Computed values

1. Ba$_{2}$HF$_{3}$ (R3m, no. 160), (11$\bar{2}$0)-oriented surface, 8.7 Å film: PBE0@PBE conduction band minimum below the vacuum level 0.4 eV
2. zirconium titanate (ZrTiO$_{4}$) (Pc, no. 7), (0 1 0)-oriented surface, 14.9 Å film: PBEsol conduction band minimum below the vacuum level 4.2 eV
3. In$_{2}$BrI (Amm2, no. 38), 2D sheet, 2 layers: rev-vdW-DF2 (remark: doubtful) conduction band minimum below the vacuum level 3.3 eV
4. Al$_{5}$P$_{2}$As$_{3}$ (I$\bar{4}$m2, no. 119), (1 0 0)-oriented surface, 7.9 Å film: r²SCAN conduction band minimum below the vacuum level 4.2 eV
5. CdI2-type GeI2 (P-3m1), sheet, 4 layers: rev-vdW-DF2 conduction band minimum below the vacuum level 4.0 eV
6. lithium indium sulfide (LiInS$_{2}$), film with its surfaces parallel to the (11$\bar{2}$0) planes, about 8 Å thick (on the ordered crystal's own axes), with O for the outermost S: HSE06@PBE conduction band minimum below the vacuum level 3.1 eV
7. SiGe (Ama2, no. 40), (1 0 0)-oriented surface, 7.8 Å film, hydrogen-capped: PBE0@PBE conduction band minimum below the vacuum level 2.8 eV
8. boron arsenide (BAs) (Fmm2, no. 42), 2D sheet, 1 layer: LDA conduction band minimum below the vacuum level 4.3 eV
9. Na$_{2}$KSbS$_{4}$ (I$\bar{4}$2m, no. 121), (0 0 1)-oriented surface, 7.8 Å film: PBEsol conduction band minimum below the vacuum level 3.8 eV
10. tungsten disulphide (WS$_{2}$) (P6$_{3}$/mmc, no. 194), 2D sheet, 3 layers: LDA conduction band minimum below the vacuum level 4.3 eV [measured: WS2 (R3m): electron affinity = 3.62 eV (film, 1 layer, inverse photoemission with UPS)]
11. NaSbSeTe (Pmn2$_{1}$, no. 31), 2D sheet, 1 layer: HSE06 (remark: doubtful: the k-mesh, or the interpolation on it, may be too coarse) conduction band minimum below the vacuum level 4.3 eV
12. scandia (Sc$_{2}$O$_{3}$) (R$\bar{3}$c, no. 167), (0001)-oriented surface, 4.7 Å film: PBEsol conduction band minimum below the vacuum level 1.5 eV